Computed values

According to HSE06 hybrid DFT, NaAlSTe in Pmm2 has a calculated band gap of 1.01 eV. At the DFT-LDA level, ScInGaN3 in C2/c shows a calculated band gap of 1.50 eV. At the optB88-vdW level, Rb5Cl3Br2 in Immm (-0.5% biaxial strain parallel to (001)) shows a calculated band gap of 4.43 eV. At the revPBE+D3 level, Sn4Ge9Si3 in P3m1 (uniaxially strained by +1.5% along [0001]) (remark: doubtful: so small a gap may close between the k-points) shows a calculated band gap of 0.09 eV. According to HSE06@PBE, yttria in P-3m1 (same cell size and shape as La2O3) has a calculated band gap of 4.88 eV. Experiment gives unstrained Y2O3 (Ia-3) a band gap of 5.6 eV (approximate value). At the DFT (PBEsol) level, Ba2CaAs2 in Cmc2_1 shows a calculated band gap of 0.84 eV. According to DFT (PBE), rock-salt cadmium sulphide in Fm-3m (pressure: 3 GPa) has a calculated band gap of 0.25 eV. Experiment gives CdS (wurtzite, P63mc) at ambient pressure a band gap of 2.41 eV (direct). At the DFT (PBEsol) level, B27 titanium monosilicide (uniaxially strained by -1% along [010]) shows a calculated band gap of 0.00 eV. As measured, unstrained TiSi (Pnma) has a band gap of 0 eV (metallic, no gap). At the r2SCAN meta-GGA level, CrMoO6 in Cmmm shows a calculated band gap of 0.00 eV. According to PBE0@PBE, Mg2SiGeO6 in R3 (+1.5% (0001) biaxial strain, out-of-plane dimension fixed) has a calculated band gap of 7.20 eV. At the GW (G0W0 from PBEsol) level, ScGaN2 in R-3m (same cell size and shape as ScInN2) shows a calculated band gap of 2.57 eV. At the DFT (PBE) level, MgV2O6 in Fm-3m (remark: doubtful: the gap is so narrow that the bands may be crossed or inverted) shows a calculated band gap of 0.05 eV. At the DFT (PBE) level, Sn2GeSeTe2 in P-3m1 (remark: doubtful: the gap is so narrow that the bands may be crossed or inverted) shows a calculated band gap of 0.02 eV. According to DFT (PBEsol), LuScSi2O7 in C2 has a calculated band gap of 4.72 eV. At the GW (G0W0 from LDA) level, WMoS3Se in P3m1 (remark: doubtful) shows a calculated band gap of 1.14 eV. At the PBE0@PBE level, Mo2SSe2Te in P3m1 (+1% biaxial strain parallel to (0001)) shows a calculated band gap of 1.58 eV. According to rSCAN, 4H-silicon has a calculated band gap of 0.77 eV. As measured, Si (phase not stated) has a band gap of 1.12 eV (near room temperature). According to revPBE+D3(BJ), AlBNP in P-6m2 (-2% biaxial strain in the (0001) plane) has a calculated band gap of 0.17 eV. According to DFT (PBE), hafnium disulphide in Fd-3m has a calculated band gap of 0.67 eV. In experiments on HfS2 (CdI2-type layered hexagonal, P-3m1), the band gap is 2.01 eV (single crystal, 300 K, optical absorption). At the HSE06@PBE level, Al3PAs2 in I-4m2 (uniaxially strained by +3.6% along [001]) shows a calculated band gap of 2.00 eV. According to revTPSS, B20 MnSi in P213 (+1% biaxial strain in the (001) plane, other dimensions held) has a calculated band gap of 0.00 eV. Measurements on unstrained MnSi (P213) find a band gap of 0 eV (a metal, no gap). According to HSE06@PBE, RbLaS2 in R-3m (+2.4% (10-10) biaxial strain, out-of-plane dimension fixed) has a calculated band gap of 3.55 eV. Experimentally, RbLaS2 (R-3m) has a band gap of 3.84 eV (doped, band edge in photoluminescence excitation). At the DFT (PBE) level, Hf3NbC2N2 in Cm (-4.5% [001] uniaxial strain, lateral dimensions fixed) shows a calculated band gap of 0.00 eV. At the DFT-LDA level, B6N5As in R32 (at 4.5 GPa) shows a calculated band gap of 1.48 eV.